First-principles data

[SCAN+rVV10] HfTe₂ (space group I4/mmm): D(E) averaged from about 0.2 eV below to about 0.2 eV above E_F = 0.950 states/eV per atom
[hybrid DFT (HSE06)] ZrNi₅ (space group Cmmm): D(E) averaged from about 0.2 eV below to about 0.2 eV above E_F = 0.383 states/eV per atom
[WC] Hf₄ZnSnC₂ (space group P-6m2): D(E) averaged from about 0.2 eV below to about 0.2 eV above E_F = 0.453 states/eV per atom
[DFT (r2SCAN)] Ag₄IrCu (space group I422), on the lattice of Mg4IrCu: D(E) averaged from about 0.2 eV below to about 0.2 eV above E_F = 0.424 states/eV per atom, Drude ħω_p (rms average over x, y and z) = 3.542 eV, basal-plane Drude plasma energy ħω_p = 3.437 eV, ω_p ∥ c = 3.745 eV, directionally averaged resistivity–mean free path product = 21.17 10⁻¹⁶ Ω m², ab-plane ρ × λ = 22.62 10⁻¹⁶ Ω m²
[DFT-PBEsol] Pb₂BeS₃ (space group Immm): D(E) averaged from about 0.2 eV below to about 0.2 eV above E_F = 0.129 states/eV per atom
[hybrid DFT (HSE06)] L21 Co₂FeAl, -1% biaxial strain in the (001) plane: D(E) averaged from about 0.2 eV below to about 0.2 eV above E_F = 0.286 states/eV per atom, spin polarisation of the electronic states near the Fermi level = -1.28 %, maximum local spin moment = 3.165 Bohr magnetons, elastic strain energy = 1.359 meV atom⁻¹, avg. in-plane stress (+ = tension) = -2.629 GPa [experimental value: CoFe0.5Al0.5 (Pm-3m): ordered moment 2.68 μB (film, 10 nm, for Fe, 300 K, XMCD sum rules)]
[HSE12s] MgHfPtZn (space group F-43m), +1.5% biaxial strain in the (001) plane, other dimensions held: D(E) averaged from about 0.2 eV below to about 0.2 eV above E_F = 0.391 states/eV per atom, average electron speed at the Fermi level = 5.163 10⁵ m/s, elastic strain energy = 6.351 meV atom⁻¹, avg. in-plane stress (+ = tension) = 3.785 GPa
[WC] VNi₅ (space group P4/mmm): D(E) averaged from about 0.2 eV below to about 0.2 eV above E_F = 1.484 states/eV per atom, spin polarisation of the electronic states near the Fermi level = -48.16 %, maximum local spin moment = 0.651 Bohr magnetons
[TPSS] B2 FeSi, -1% biaxial strain in the (110) plane (remark: doubtful: the average over energy may be far from the value at the Fermi level itself, and can even change the other way): D(E) averaged from about 0.2 eV below to about 0.2 eV above E_F = 0.297 states/eV per atom
[HSE12s] HfNi₂Si₂ (space group I4/mmm): D(E) averaged from about 0.2 eV below to about 0.2 eV above E_F = 0.314 states/eV per atom
[MS-PBEl] LaAuGa2 (space group R-3m), +1.5% biaxial strain in the (0001) plane: D(E) averaged from about 0.2 eV below to about 0.2 eV above E_F = 0.436 states/eV per atom, average electron speed at the Fermi level = 5.831 10⁵ m/s, elastic strain energy = 3.522 meV atom⁻¹, avg. in-plane stress (+ = tension) = 2.098 GPa
[DFT-PBEsol] Mo₂Ru₄AgAl (space group R-3m): D(E) averaged from about 0.2 eV below to about 0.2 eV above E_F = 0.347 states/eV per atom, VRH shear modulus G = 87.52 GPa, Hill Young's modulus E_H = 236.6 GPa, elastic stiffness coefficient c11 = 400.2 GPa, elastic stiffness coefficient c12 = 225.1 GPa, elastic stiffness coefficient c13 = 182.4 GPa
[LAK] cubic BaMoO₃, +0.5% uniaxial strain along [001]: D(E) averaged from about 0.2 eV below to about 0.2 eV above E_F = 0.421 states/eV per atom, elastic strain energy = -0.343 meV atom⁻¹, stress along the uniaxial loading direction (positive for tension) = 0.274 GPa
[WC] HfTiCu (space group I4mm): D(E) averaged from about 0.2 eV below to about 0.2 eV above E_F = 0.599 states/eV per atom, average electron speed at the Fermi level = 3.316 10⁵ m/s
[DFT (r2SCAN)] Ru2Ge (space group Fm-3m): D(E) averaged from about 0.2 eV below to about 0.2 eV above E_F = 1.268 states/eV per atom, average electron speed at the Fermi level = 4.508 10⁵ m/s
[rMS-RPBEl] NbZn2Ga (space group P4/mmm): D(E) averaged from about 0.2 eV below to about 0.2 eV above E_F = 0.212 states/eV per atom, average electron speed at the Fermi level = 7.527 10⁵ m/s
[SOGGA] HfCu (space group P4/nmm): D(E) averaged from about 0.2 eV below to about 0.2 eV above E_F = 0.524 states/eV per atom, average electron speed at the Fermi level = 4.937 10⁵ m/s, VRH shear modulus G = 63.70 GPa, Hill Young's modulus E_H = 166.2 GPa, elastic stiffness coefficient c11 = 202.1 GPa, elastic stiffness coefficient c12 = 99.20 GPa
[DFT-PBEsol] MgCu4Zn2Ga (space group P4/mmm): D(E) averaged from about 0.2 eV below to about 0.2 eV above E_F = 0.220 states/eV per atom
[hybrid DFT (HSE06)] LaGaSi₂ (space group P-3m1), on the lattice of LaAlSi2: D(E) averaged from about 0.2 eV below to about 0.2 eV above E_F = 0.340 states/eV per atom
[DFT (r2SCAN)] Sr2RuHgO6 (space group C2/m): D(E) averaged from about 0.2 eV below to about 0.2 eV above E_F = 0.385 states/eV per atom, spin polarisation of the electronic states near the Fermi level = 98.31 %, maximum local spin moment = 1.232 Bohr magnetons
[DFT-PBEsol] CSi₃ (space group P-6m2): D(E) averaged from about 0.2 eV below to about 0.2 eV above E_F = 0.241 states/eV per atom
[DFT (r2SCAN)] SrMg₂Y (space group Fm-3m): D(E) averaged from about 0.2 eV below to about 0.2 eV above E_F = 0.901 states/eV per atom, average electron speed at the Fermi level = 4.002 10⁵ m/s, Drude ħω_p (rms average over x, y and z) = 4.035 eV, directionally averaged resistivity–mean free path product = 13.89 10⁻¹⁶ Ω m²
[DFT (r2SCAN)] hcp Al (space group P63/mmc), +1.6% uniaxial strain along [0001], other dimensions held: D(E) averaged from about 0.2 eV below to about 0.2 eV above E_F = 0.388 states/eV per atom, average electron speed at the Fermi level = 15.42 10⁵ m/s, stress along the uniaxial loading direction (positive for tension) = 2.518 GPa
[SG4] WP2 (space group C2/m), +3% uniaxial strain along [100]: D(E) averaged from about 0.2 eV below to about 0.2 eV above E_F = 0.308 states/eV per atom, elastic strain energy = 15.68 meV atom⁻¹, stress along the uniaxial loading direction (positive for tension) = 11.33 GPa
[DFT (LDA)] PdPtH₆ (space group R-3), +1.6% biaxial strain in the (10-10) plane: D(E) averaged from about 0.2 eV below to about 0.2 eV above E_F = 0.133 states/eV per atom, elastic strain energy = 0.292 meV atom⁻¹, avg. in-plane stress (+ = tension) = 1.159 GPa
[hybrid DFT (HSE06)] VWPt₆ (space group P-6m2): D(E) averaged from about 0.2 eV below to about 0.2 eV above E_F = 0.254 states/eV per atom
[r2SCAN-L] Hf₂CrN₃ (space group Immm): D(E) averaged from about 0.2 eV below to about 0.2 eV above E_F = 0.271 states/eV per atom, spin polarisation of the electronic states near the Fermi level = -21.84 %, maximum local spin moment = 2.678 Bohr magnetons
[DFT (r2SCAN)] V₃Mn (space group Cmmm): D(E) averaged from about 0.2 eV below to about 0.2 eV above E_F = 0.920 states/eV per atom, average electron speed at the Fermi level = 3.862 10⁵ m/s
[HISS] TiRh₅ (space group Cmmm), -2% uniaxial strain along [001]: D(E) averaged from about 0.2 eV below to about 0.2 eV above E_F = 0.573 states/eV per atom, elastic strain energy = 5.247 meV atom⁻¹, stress along the uniaxial loading direction (positive for tension) = -6.022 GPa
[rev-vdW-DF2] Pt₂Pd₃ (space group I4/mmm), +1.5% biaxial strain in the (110) plane, other dimensions held: D(E) averaged from about 0.2 eV below to about 0.2 eV above E_F = 2.009 states/eV per atom
[r2SCAN+rVV10] L12 Fe3Pt (space group Pm-3m), +2.4% biaxial strain in the (110) plane, other dimensions held: D(E) averaged from about 0.2 eV below to about 0.2 eV above E_F = 0.863 states/eV per atom, average electron speed at the Fermi level = 3.026 10⁵ m/s, spin polarisation of the electronic states near the Fermi level = -78.27 %, maximum local spin moment = 3.160 Bohr magnetons, elastic strain energy = 14.45 meV atom⁻¹, avg. in-plane stress (+ = tension) = 7.140 GPa [experimental value: unstrained Fe3Pt (Cu3Au type, Pm-3m): ordered moment 2.7 μB (for Fe, 4.2 K, atomically ordered)]
[mBEEF] Sc₄Ga₂CN (space group P-3m1): D(E) averaged from about 0.2 eV below to about 0.2 eV above E_F = 0.372 states/eV per atom